Computed values

[MS2] YLaSi2O7 [C2], on the lattice of YLuSi2O7: theoretical minimum direct band gap = 5.477 eV
[B3LYP] cubic SrHfO₃: theoretical minimum direct band gap = 6.035 eV [lab value: SrHfO3 (Pnma): band gap = 6.1 eV (film, spectroscopic ellipsometry)]
[HSE06@PBE] ordered AlSe₀.₅S₀.₅, 2D sheet: theoretical minimum direct band gap = 3.470 eV
[HSE06@PBE] monoclinic ordered MgSi₀.₅Ge₀.₅N₂ [Pc]: theoretical minimum direct band gap = 5.017 eV
[WC+SOC] h-ScN: theoretical minimum direct band gap = 1.073 eV [lab value: ScN (rock-salt, Fm-3m): smallest direct gap = 2.1 eV]
[PBE] Ga2AlP3 [P3m1]: theoretical minimum direct band gap = 1.958 eV
[HSE06@PBE] trigonal ordered Ga₀.₅Al₀.₅N [P3m1], +2% biaxial strain in the (0001) plane, other dimensions held: theoretical minimum direct band gap = 3.885 eV
[PBE0] SnSiO4 [P2]: theoretical minimum direct band gap = 5.278 eV
[PBE] willemite-II Si₃N₄ [I4̄3d], -1.2% biaxial strain in the (111) plane: theoretical minimum direct band gap = 4.161 eV [lab value: unstrained Si3N4 (Fd-3m): band gap = 5.05 eV]
[HSE06@PBE] monoclinic ZrS₂ [P2₁/c]: theoretical minimum direct band gap = 1.921 eV
[PBE0] rhombohedral Sb₂SSeTe [R3m], -2.25% biaxial strain in the (0001) plane (remark: doubtful: the step to a band edge, which was taken from another method's bands, may not hold here): theoretical minimum direct band gap = 0.961 eV
[HSE06@PBE] monoclinic HfPtS₂Se₂ [Pm], -3% uniaxial strain along [010], other dimensions held: theoretical minimum direct band gap = 1.088 eV